r²SCAN+D4 gives YCI (space group #12) a bulk modulus of 27 GPa. Experiment gives YCI (C2/m) a bulk modulus of 37 GPa (layered monoclinic C2/m, 300 K, neutron powder diffraction under pressure).
the study of doping limits (r²SCAN, against HSE06's band edges) predicts that InHgCuTe3 (space group #122) has a p-type doping limit above the valence-band top of 0.03 eV and a n-type doping limit below the conduction-band bottom of 0.01 eV.
r2SCAN meta-GGA gives rock-salt BaO a density of 5.98 g/cm³, an energy above competing phases of -511 meV/atom and a cohesive energy of 5.20 eV/atom. In experiments on BaO (Fm-3m), the density is 6.09 g/cm³ (halite, calculated from molar volume) and the cohesive energy is 235 kcal/mol (atomization energy per formula unit).
r²SCAN+rVV10 gives PrNbO4 (space group C2/c) a density of 6.10 g/cm³ and an energy above competing phases of -98 meV/atom.
r²SCAN+U, at the ground state's structure gives Ba3Si6O9N4 (space group #143) an estimated depth of Ce³⁺'s 5d level below the conduction band of 1.43 eV.
r2SCAN meta-GGA gives an Al4Ba(1 1 2) slab (space group #139) a surface energy of 0.8 J/m2.
DFT-LDA predicts that an AlWSi(11-22) slab (space group #153) has a surface energy of 2.6 J/m2.
HSE06 hybrid DFT gives CrScTeO6 (space group #163) a computed least direct gap of 4.31 eV, a density of 5.31 g/cm³ and an energy above competing phases of 21 meV/atom.
r2SCAN meta-GGA gives Y4HfN5 (space group R-3m) a volume of 14 Å³/atom.
r²SCAN+rVV10 predicts that a L12 Pt3Co(1 1 1) slab has a work function of 5.4 eV.
the study of a defect (r²SCAN+rVV10, against HSE06's band edges) predicts that H(i) in CuC2N3 (space group #63) has a defect's formation energy in mid-gap, under the growth that favours it of 1.20 eV.
r²SCAN+rVV10 predicts that ordered ScTe0.75Se0.25 (space group #65) has a shear modulus of 34 GPa and a Young's modulus of 89 GPa.
r2SCAN meta-GGA gives BeCu2SiSe4 (space group #82) a magnetic moment of 0.0 μB/atom.
r2SCAN meta-GGA predicts that AgPTe (space group Pnma) has a magnetic moment of 0.0 μB/atom.
r²SCAN+rVV10 predicts that CuY2Ge3 (space group #69) has an elongation of the equilibrium shape of 1.09, a flatness of the equilibrium shape of 1.01, a mean surface energy of the equilibrium shape of 1.12 J/m², a formation energy of a 5 nm particle of -0.580 eV per atom and a sphericity of the equilibrium shape of 0.93.
HSE06 with spin-orbit coupling where it matters, over all directions predicts that dolomite-type SrSnB2O6 (space group #148) has an electron effective mass of 0.66 m_e.
optB86b-vdW gives ThOSe (space group P4/nmm) a formation energy of -3.1 eV/atom.
r²SCAN+rVV10 gives TaAg3S4 (space group #215) a shear modulus of 11 GPa and a Young's modulus of 28 GPa.
r²SCAN+rVV10 predicts that SrGe3S4 (space group #6) has a volume of 22 Å³/atom.
r2SCAN meta-GGA gives the (20-21) surface of MgFe6Ge6 (space group P6/mmm) a surface energy of 1.4 J/m2.
r²SCAN+rVV10 predicts that CrTbTeO6 (space group #163) (remark: 4f moments left out) has a magnetic moment of 0.0 μB/atom.
r²SCAN+rVV10 predicts that TaTi3C2 (space group #166) has a volume of 13 Å³/atom.
r2SCAN meta-GGA predicts that an InTi3N(2 1 1) slab (space group #221) has a surface energy of 2.0 J/m2.
DFT (PBEsol) gives ZnNi3La3 (space group #63) a bulk modulus of 75 GPa.